Simulation summary

Within DD-RSH-CAM, Ca2Pb3O8 in C2/m is found to have a calculated direct gap Eg,dir of 3.654 eV. PtRh5Fe2 in I4/mmm, no. 139 (+3% biaxial strain in the (001) plane) was studied in r2SCAN, where its density of states within about 0.2 eV of the Fermi energy equals 0.778 states/eV per atom, its spin polarization around the Fermi energy equals -8.22 %, its largest on-site spin moment equals 3.392 μB, its energy relative to the unstrained structure equals 21.10 meV/atom and its mean in-plane stress (negative in compression) equals 7.926 GPa. Within EAM (force field), Pt3CoFe4 in P4/mmm, no. 123 is found to have an atomic volume of 12.4 Å³/atom. As measured, Ga0.6In0.4P (alloy, F-43m) has an optical gap of 1.85 eV (continuous film 3-3.5 nm thick on GaP(111), made by In ion implantation and annealing, optical absorption edge extrapolation). Ga3In2P5 in Cm, no. 8 (+2.4% uniaxial strain along [010]) was studied in HSE06, where its calculated E_gap equals 1.93 eV. sudovikovite (platinum diselenide) (+3.38% shear strain between [1-100] and [11-20]) was studied in PBEsol, where its density of states within about 0.2 eV of the Fermi energy equals 0.231 states/eV per atom and its ⟨vF⟩ equals 3.764 10⁵ m/s. Within MGGAC, In3Zr2Sc in Cmmm, no. 65 is found to have a density of states within about 0.2 eV of the Fermi energy of 0.745 states/eV per atom. chalcopyrite magnesium germanium arsenide (at 2 GPa) was studied in WC, where its atomic volume equals 24.4 Å³/atom. hafnium germanate in C2/m, no. 12 was studied in PBEsol, where its strong-absorption onset (α = 10 μm⁻¹) equals 4.687 eV, its optical reflectivity at a wavelength of 589 nm equals 12.20 %, its refractive index at 589 nm equals 2.074, its extinction coefficient k at 589 nm equals 0.000, its refractive index at 193 nm equals 2.525 and its extinction coefficient k at 193 nm equals 1.007. AlIn5P6 in Pm, no. 6 (on the lattice of In5AlAs6) was studied in r2SCAN, where its calculated E_gap equals 0.76 eV. Within PBEsol, MoPt4Ni3 in I4/mmm (at 4.5 GPa) is found to have an atomic volume of 13.1 Å³/atom. Within MACE-MPA-0 (machine-learned potential), Bi4Au3AgO8 in Imm2, no. 44 is found to have an atomic volume of 18.6 Å³/atom. Within HSEsol, MnYC2 in Cmcm, no. 63 (spins up-up-down-down) is found to have a density of states within about 0.4 eV of the Fermi energy of 0.208 states/eV per atom and a largest on-site spin moment of 2.321 μB. Within r²SCAN+D3(BJ), InAgP2SeS5 in P1, no. 1 is found to have a calculated E_gap of 1.47 eV. GaRhW3V3 in R3, no. 146 was studied in PET-OMat-S (machine-learned potential), where its lowest zone-center optical phonon frequency (negative if imaginary) equals 106.3 cm⁻¹. In3Al4As4Bi3 in R3m, no. 160 was studied in PBEsol, where its atomic volume equals 28.9 Å³/atom. Ga2SSe2 in P-3m1, no. 164 was studied in rev-vdW-DF2, where its bulk modulus B0 equals 33 GPa. Within r²SCAN+rVV10, MnHg3Se4 in P-43m (+1% biaxial strain in the (111) plane) is found to have a density of states within about 0.2 eV of the Fermi energy of 0.036 states/eV per atom, a spin polarization around the Fermi energy of 87.27 %, a largest on-site spin moment of 4.367 μB, an energy relative to the unstrained structure of 1.377 meV/atom and a mean in-plane stress (negative in compression) of 0.804 GPa. CS2 in Pbcn was studied in rVV10 (remark: doubtful), where its effective mass of electrons equals 1.24 m0. Within PBEsol, ZrSrSO6 in P312, no. 149 is found to have an effective mass of electrons of 0.60 m0. Within r2SCAN, Rb2NbBr4I2 in I4/mmm is found to have a lattice parameter a of 7.665 Å, a lattice parameter c of 11.18 Å, a mass per unit volume of 4.235 g/cm3 and an average nearest-neighbour interatomic distance of 2.905 Å. Experiment gives Ta0.20W0.80 (alloy, A2 (bcc), Im-3m) a Debye temperature of 354 K (calorimetric, low-temperature limit). W4Ta in I4/m, no. 87 was studied in PET-OMat-S (machine-learned potential), where its elastic constant C44 equals 102.8 GPa, its Poisson's ratio (Hill) equals 0.319, its polycrystalline longitudinal sound velocity equals 4.798 km/s, its transverse sound velocity vt of the polycrystalline aggregate equals 2.476 km/s and its Debye temperature from elastic constants equals 324.1 K. Within PET-MAD-S 1.6+D3(BJ) (machine-learned potential), C2H4Bi4 in Cc (remark: without LO-TO splitting) is found to have a highest Γ-point phonon frequency of 3023 cm⁻¹. Within rVV10, C22H24Te4 in P-1, no. 2 is found to have a calculated direct gap Eg,dir of 0.854 eV. In the lab, C2F6Hg2O6S2 (P-1) at ambient pressure shows a volume of 15.53 Å³/atom (diffraction). Within rVV10, C2F6Hg2O6S2 in P-1, no. 2 (at 1.5 GPa) is found to have an atomic volume of 13.5 Å³/atom. Nb2CuSe6 in C2/m, no. 12 was studied in r²SCAN+rVV10, where its lattice parameter a equals 12.67 Å, its b equals 3.391 Å, its lattice parameter c equals 10.53 Å, its mass per unit volume equals 6.025 g/cm3, its average nearest-neighbour interatomic distance equals 2.492 Å and its angle β between the conventional lattice vectors a and c equals 118.3 °. Within r²SCAN+D4, F in R-3m (at 8 GPa) is found to have an effective mass of electrons of 1.20 m0. Within PBEsol+D3, Bi2Zn2KCs in P-3m1, no. 164 is found to have a heat of formation of -0.25 eV per atom. AgPd2Mg in F-43m, no. 216 was studied in r2SCAN, where its density of states within about 0.2 eV of the Fermi energy equals 0.315 states/eV per atom, its ⟨vF⟩ equals 8.194 10⁵ m/s and its energy relative to the P4/mmm phase equals 91.39 meV/atom. Within GFN1-xTB (tight binding), TiPt2S2Se4 in P3m1 (remark: doubtful: it relaxed to a cell whose proportions differ from the given one's by over 8%) is found to have an atomic volume of 17.9 Å³/atom. Within PBEsol, Ba2InBi5 in I4mm (-3.6% uniaxial strain along [110]) is found to have a density of states within about 0.2 eV of the Fermi energy of 0.579 states/eV per atom, an energy relative to the unstrained structure of 4.169 meV/atom and a stress along the uniaxial loading direction (positive for tension) of -1.086 GPa. As measured, Zr0.5Nb0.5C (alloy, Fm-3m) has a Young's modulus of 451 GPa (before irradiation). Within r2SCAN, ZrNbC2 in P-3m1 is found to have a density of states within about 0.4 eV of the Fermi energy of 0.265 states/eV per atom, a G_VRH of 199.1 GPa, a VRH Young's modulus of 479.1 GPa, an elastic constant C11 of 525.3 GPa, an elastic constant C12 of 129.2 GPa and an elastic constant C13 of 149.6 GPa. Measurements on unstrained Ni3C (trigonal, R-3c) find a density of 7.957 g/cm³. Within r2SCAN, nickel carbide in P6322, no. 182 (+2.25% biaxial strain in the (10-10) plane) is found to have a lattice parameter c of 4.375 Å, a mass per unit volume of 8.008 g/cm3, an average nearest-neighbour interatomic distance of 1.875 Å, a shortest center-to-vertex distance in the C coordination polyhedron of 1.874 Å, a longest C–neighbour distance in the first coordination sphere of 1.894 Å and an out-of-plane strain ε⊥ for the (10-10) orientation of -2.371 %.